Computed values

| Compound | Symmetry | Case | Functional | Remark | Result | observed |
|---|---|---|---|---|---|---|
| rhombohedral bismuth(III) telluride | - | -1.2% uniaxial strain along [1-100] | HSE06+D3 | without LO-TO splitting | highest optical phonon frequency at Γ 150 cm^-1 | unstrained Bi2Te3 (rhombohedral, R-3m): highest zone-centre phonon = 133 cm⁻¹ (300 K, Raman) |
| niobium chromium silicide NbCr2Si | Ama2 | on the lattice of Ta2NbSi | HISS | - | calculated bandgap 0.00 eV | - |
| GaBP2 | R3m | +3% biaxial strain in the (0001) plane | GW (G₀W₀@r2SCAN) | - | calculated bandgap 1.61 eV | - |
| perovskite KMgF3 | Pm-3m | +1.12% shear strain between [001] and [110] | r2SCAN meta-GGA | without LO-TO splitting | highest optical phonon frequency at Γ 486 cm^-1 | unstrained KMgF3 (Pm-3m): highest zone-centre phonon = 456.7 cm⁻¹ (single crystal, infrared reflectivity at room temperature) |
| lithium cadmium gallium telluride LiCd2GaTe4 | I-42m | at 6 GPa | r2SCAN+D3(BJ) | - | volume 28.1 Å³ per atom | - |
| Mg2TiSn intermetallic | P4/mmm | - | GGA-PBEsol | - | density of states N(E) averaged over approximately EF ± 0.2 eV 0.614 states/eV per atom; mean carrier speed at the Fermi energy 3.779 10⁵ m/s; Voigt–Reuss–Hill shear modulus 50.26 GPa; E_Hill 122.5 GPa; elastic stiffness c11 126.9 GPa; elastic stiffness c12 58.59 GPa | - |
| orthorhombic bismuth triselenide | Pnma | - | r2SCAN+D3(BJ) | - | formation energy per atom -0.43 eV/atom | Bi2Se3 (R-3m): formation enthalpy = -145.5 kJ/mol, or -0.3016 eV/atom (298.15 K) |
| manganese disilicide | Fm-3m | - | GGA-PBEsol | - | volume 13.4 Å³ per atom | - |
| PdAuNiSn2 intermetallic | P3m1 | - | GGA-PBEsol | - | volume 18.0 Å³ per atom | - |
| AgBHg2S2Se2 | Pmn21 | - | r2SCAN meta-GGA | - | formation energy per atom -0.25 eV/atom | - |
| Fe2IKO6 | R3 | - | SevenNet-0 (machine-learned potential) | without LO-TO splitting | highest optical phonon frequency at Γ 654 cm^-1 | - |
| La2ZnGa3Al4 | P-4m2 | - | r2SCAN+SOC | - | formation energy per atom -0.52 eV/atom | - |
| As2Ga4PSb | R3m | - | DFT-LDA | - | formation energy per atom -0.24 eV/atom | - |
| potassium copper bromide K2CuBr | Cmcm | - | HSE06 hybrid DFT | - | volume 36.8 Å³ per atom | - |
| tantalum niobium silicide TaNb2Si6 | C222 | - | HISS | - | calculated bandgap 0.00 eV | - |
| AsBa2O6Y | Fm-3m | - | GGA-PBEsol | without LO-TO splitting | highest optical phonon frequency at Γ 733 cm^-1 | - |
| orthorhombic BaSi2 | Pnma | +1% uniaxial strain along [001] | r2SCAN meta-GGA | doubtful | average high-frequency dielectric constant 10.21; static refractive index n(0) averaged over directions 3.195 | - |
| lead telluride PbTe3 | P4/mmm | - | HSE06 hybrid DFT | - | volume 33.2 Å³ per atom | - |
| Be2SeTe | I-42d | - | SevenNet-0 (machine-learned potential) | - | formation energy per atom -0.59 eV/atom | - |
| strontium magnesium oxide SrMgO2 | P4/nmm | - | GGA-PBEsol | doubtful: the cell is unstable against strain in DFT | elastic stiffness c11 -745.8 GPa; elastic stiffness c12 1034 GPa; elastic stiffness c13 38.25 GPa; elastic stiffness c33 200.1 GPa; elastic stiffness c44 46.89 GPa | - |
| indium aluminum sulfide InAlS2 | C2/c | - | PET-OMAD-S (machine-learned potential) | without LO-TO splitting | highest optical phonon frequency at Γ 489 cm^-1 | - |
| barium zirconium tin oxide Ba3Zr2SnO9 | P-3m1 | - | GGA-PBEsol | - | volume 14.4 Å³ per atom | - |
| HfSeTe | C2/m | at 4 GPa | HSE06+D3(BJ) | - | calculated bandgap 0.00 eV | - |
| Cs3WO3F3 | R3 | - | r2SCAN meta-GGA | without LO-TO splitting | highest optical phonon frequency at Γ 914 cm^-1 | - |